Simulation summary

With PBEsol, we obtain for Pb3Y (Pm-3m, cubic) a cell volume per atom of 28 Å^3/atom. In the lab, it shows a volume of 27.89 Å³/atom (diffraction).
With CHGNet 0.3.0 (machine-learned potential), we obtain for A15 Nb3Sb (-2.4% (001) biaxial strain) an E_strained − E_unstrained of 15.96 meV atom⁻¹ and a direction-averaged in-plane stress σ_ip (positive for tension) of -6.121 GPa.
With PBE, we obtain for RbZrFeAs2 (I-4m2) (spins ferromagnetic) (remark: doubtful: it includes the strain energy of another functional's geometry) a ΔE_f of -0.6 eV/atom.
Calculations on MnTaZr (Imma, orthorhombic) with SevenNet-0 (machine-learned potential) (remark: doubtful: it relaxed to a cell whose proportions differ from the given one's by over 8%) yield a K_0 of 172 GPa.
With PBEsol, we obtain for Bi2GaInO6 (P-6m2, hexagonal) a m_h* (harmonic average over directions) of 1.241 m_0.
Calculations on zinc-blende GaAs (F-43m) with PET-OMat-S (machine-learned potential) yield a cell volume per atom of 24 Å^3/atom. When GaAs (F-43m) is measured, the volume is 22.59 Å³/atom (diffraction).
With PBEsol, we obtain for ordered Cd0.5Zn0.5Se (P63mc, hexagonal) (-1.5% (0001) biaxial strain) a cell volume per atom of 25 Å^3/atom.
With WC, we obtain for HfP2Sr (R-3m, rhombohedral) an electronic DOS in a window of about ±0.2 eV centered on the Fermi energy of 0.153 states/eV per atom and an average v_F of 5.916 10⁵ m/s.
Calculations on a 2D sheet of As2Ga3N (at the lattice parameters of Ga3P2N) with HSE03 yield a theoretical band gap of 1.7 eV.
Calculations on S8SnTi2W (C2/m, monoclinic) (-1% uniaxial strain parallel to [001]) with GFN1-xTB (tight binding) yield an electronic DOS in a window of about ±0.4 eV centered on the Fermi energy of 0.595 states/eV per atom, an E_strained − E_unstrained of 0.554 meV atom⁻¹ and a uniaxial stress (tension positive) of -0.719 GPa.
Calculations on NiAs-type chromium monoantimonide (P63/mmc, hexagonal) (+1% uniaxial strain parallel to [11-20]) with WC yield a net magnetic moment μ of 1.4 μ_B/atom.
With PBE, we obtain for Al2N5Sc2Y (R3m, rhombohedral) a ΔE_f of -1.5 eV/atom.
With r2SCAN, we obtain for CdSO4 (anhydrous cadmium sulfate) (Cmcm, orthorhombic) a ΔE_f of -1.6 eV/atom. When CdSO4 (Pmn21) is measured, the formation enthalpy is -933.2 kJ/mol (powder, standard thermochemical table).
Calculations on AsAu2BiO8 (C2, monoclinic) with HSEsol yield a theoretical band gap of 2.5 eV.
With PBEsol, we obtain for ordered Sn0.5Si0.5 (P21, monoclinic) a cell volume per atom of 23 Å^3/atom.
Calculations on WZrSe2Te2 (P3m1) with PBE (remark: doubtful: it includes the strain energy of another functional's geometry) yield a ΔE_f of -0.6 eV/atom.
With PBE, we obtain for BaCaNb2O6 (P4/mmm, tetragonal) (remark: doubtful) an electronic DOS in a window of about ±0.2 eV centered on the Fermi energy of 0.248 states/eV per atom.
Calculations on FeMn6Ni7 (P4/mmm, tetragonal) (-3% (001) biaxial strain) with PBE yield a net magnetic moment μ of 2.1 μ_B/atom.
Calculations on AlIn3N2Sb2 (Cmm2, orthorhombic) (pressurized to 3 GPa) with r2SCAN yield a lattice parameter along the a axis of 6.669 Å, a length of lattice vector b of 8.499 Å, a c-axis lattice parameter of 6.019 Å, a density of 6.260 g/cc, a mean distance to the closest neighbouring atom of 2.207 Å and a minimum distance from N to its nearest neighbors of 1.843 Å.
With PBE, we obtain for Co9Ni2Pt (P4/mmm, tetragonal) a ΔE_f of 0.0 eV/atom.
With r2SCAN, we obtain for MoN2Ti (P4/mmm, tetragonal) a K_0 of 323 GPa.
With rVV10, we obtain for Ge3HfNb2O9 (P4mm, tetragonal) a cell volume per atom of 14 Å^3/atom.
With PBEsol, we obtain for a 2D sheet of AlBN2 an average in-plane Young's modulus Y_2D of 147.4 N/m.
Calculations on SeTe2Zn3 (I-4m2, tetragonal) with MACE-MPA-0 (machine-learned potential) yield a ΔE_f of -0.6 eV/atom.